First-principles data

- kesterite-type copper zinc tin sulfide, +0.8% isotropic strain within the (001) plane: GGA-PBEsol (remark: doubtful: the gap is so narrow that the bands may be crossed or inverted) calculated smallest direct gap 0.090 eV
- BaPbTi2O6 in Pmm2, +0.8% biaxial strain in the (010) plane: GGA-PBEsol (remark: doubtful) electron effective mass 0.70 electron masses
- Ge2IrNi2PdSi2 in Pm, #6, (001) in-plane biaxial strain of +1.5%, no out-of-plane cell relaxation: GGA-PBEsol density of states within about 0.2 eV of the Fermi level 0.313 states/eV per atom, energy relative to the unstrained cell 7.625 meV/atom, mean in-plane stress, positive in tension 5.634 GPa
- WC-type molybdenum monocarbide: GGA-PBEsol formation energy -0.23 eV per atom; vs lab value: formation enthalpy = -8.4 kJ/mol (simple hexagonal, 298 K)
- ordered HfSSe0.5Te0.5, atomically thin sheet: GGA-PBEsol (remark: doubtful) work function 4.92 eV
- corundum-type rhodium sesquioxide, +3% isotropic strain within the (0001) plane: GGA-PBE volume 11.1 Å³ per atom
- ordered MgS0.25Se0.25Te0.5 in P-42m, #111: DFT-LDA volume 28.3 Å³ per atom
- gallium(II) selenide, atomically thin sheet: HSE ionization energy 6.35 eV
- cubic perovskite lead titanium oxide: GGA-PBEsol calculated band gap 1.57 eV
- β-bismuth(I) iodide: DFT-LDA hole mass (harmonic mean over directions) 0.384 m_e
- YSc2InN4 in Cm: PET-MAD-S 1.6 (machine-learned potential) volume 12.5 Å³ per atom
- manganese(II) titanate in Imma, #74: r²SCAN (remark: not the ground state) largest spin moment on one atom 4.041 μB; vs lab value: MnTiO3 (trigonal, R-3): ordered moment = 4.55 μB (for Mn, 4.2 K)
- ordered Sn0.75Ge0.25S, atomically thin sheet: HSE06@PBE (remark: doubtful) electron affinity 3.34 eV
- CdZnTe2 in R3m, +2% uniaxial strain along [11-20], other dimensions held: GLLB-SC calculated band gap 1.09 eV
- alpha-cristobalite silicon dioxide in P4_12_12, #92, +1.2% isotropic strain within the (001) plane: HSEsol calculated smallest direct gap 7.307 eV; vs lab value: unstrained SiO2 (P42/mnm): optical gap = 8.75 eV (single crystal, 290 K, optical absorption threshold)
- calcium aluminum tantalum oxide (Ca2AlTaO6) in I4/m, #87, -3% axial strain along [100] at fixed cross-section: SevenNet-l3i5 (machine-learned potential) energy relative to the unstrained cell 9.180 meV/atom, uniaxial stress, positive in tension -8.673 GPa
- Ge2SbScTe5 in P3m1, #156: GLLB-SC electron effective mass 0.59 electron masses
- ordered Sn0.625Si0.375 in P3m1, #156, -1.5% isotropic strain within the (0001) plane: PW91 density of states within about 0.2 eV of the Fermi level 0.166 states/eV per atom, energy relative to the unstrained cell 4.295 meV/atom, mean in-plane stress, positive in tension -1.435 GPa
- CPb9 in I-4, #82: SevenNet-l3i5 (machine-learned potential) (remark: doubtful: it relaxed to a cell whose proportions differ from the given one's by over 8%; without LO-TO splitting) highest zone-center phonon 400 cm⁻¹
- CrB-type GeY: r²SCAN calculated band gap 0.00 eV; vs lab value: band gap = 0 eV (metallic, no gap)
- N3PPb in Amm2, #38: GGA-PBE electron effective mass 0.27 electron masses
- lead dichloride in P4_2/mnm, #136: GGA-PBE calculated band gap 3.11 eV; vs lab value: PbCl2 (Pnma): band gap = 4.86 eV (probably a direct gap, at an unstated temperature, from optical spectra, on microcrystals embedded in NaCl)
- ordered MnPS1.5Te1.5, atomically thin sheet: GGA-PBEsol magnetic moment 0.86 μB per atom
- Zr2Ag intermetallic in I4/mmm, #139: GGA-PBE (remark: without LO-TO splitting) highest zone-center phonon 193 cm⁻¹